CSe2 in P42/mnm, at 1.5 GPa by PET-MAD-S 1.6+D3(BJ) (machine-learned potential) => volume 25.9 Å³ per atom
cubic KCdF3 by PET-MAD-S 1.6+D3(BJ) (machine-learned potential) => volume 16.6 Å³ per atom; vs expt.: KCdF3 (Pnma): volume = 16.13 Å³/atom (diffraction)